Calculated properties

* Al₃B₅P₈ (Pmm2): optB88-vdW reciprocal of the direction-averaged inverse hole effective mass 0.500 m₀
* In₄Mn₂Tm₅ (Pbam): GGA-PBE mean atomic volume 24 Å^3/atom
* GeSi₁₄Sn (P4̄2m): GLLB-SC electron effective mass 0.27 m₀
* BaF₁₁LiV₂ (I4/m): PBE+U net magnetization 0.0 Bohr magnetons per atom
* PbSi5C4Ge2 (P3m1): GGA-PBEsol electronic density of states near the Fermi level (within about 0.4 eV) 0.240 states/eV per atom
* Au2GeS3 (Imm2): GGA-PBEsol enthalpy of formation 0.0 eV atom⁻¹
* SnO2 (I41/amd), on the lattice of TiO2: GGA-PBE (remark: without LO-TO splitting) highest-frequency Γ mode without LO–TO splitting 958 cm-1; vs observed: unstrained SnO2 (rutile, P42/mnm): highest zone-centre phonon = 777 cm⁻¹ (single crystal, B2g mode)
* CuZr (Pm3̄m), biaxial ε∥ = +3%, (111) plane: revPBE electronic density of states near the Fermi level (within about 0.2 eV) 1.214 states/eV per atom, average Fermi velocity 2.991 10⁵ m/s, spin polarization P close to the Fermi level -12.39 %, maximum spin magnetic moment on a single atom 0.373 Bohr magnetons
* Al₂AsGaN₄ (Pm): WC computed VBM–CBM gap 0.1 eV
* Cr₃Ga (Pm3̄n): MACE-MPA-0 (machine-learned potential) mean atomic volume 12 Å^3/atom; vs observed: volume = 12.58 Å³/atom (diffraction)
* C₂SiTaTi₂ (P3m1): r²SCAN a 3.101 Å, unit-cell edge length c 17.73 Å, theoretical density 7.397 g/cm3, average nearest-neighbor distance 2.230 Å, minimum first-shell distance around Si 2.648 Å, maximum distance from Si to its first-shell neighbors 2.687 Å
* CaMgTe₄ (P2₁/c): GGA-PBE lowest optical phonon frequency at Γ (imaginary shown as negative) 34.93 cm-1
* CuLiNa₆S₄ (C2/m): GGA-PBE (remark: without LO-TO splitting) highest-frequency Γ mode without LO–TO splitting 486 cm-1
* Li₂NbO₆Ta (R3), +2.4% biaxial strain parallel to (0001), zero out-of-plane strain: r²SCAN (remark: doubtful) electron effective mass 1.31 m₀
* zinc-blende hafnium(IV) carbide, under an applied pressure of 12 GPa: GGA-PBEsol computed min. direct gap 0.222 eV
* LaTaO4 (R-3m): GGA-PBE enthalpy of formation -3.1 eV atom⁻¹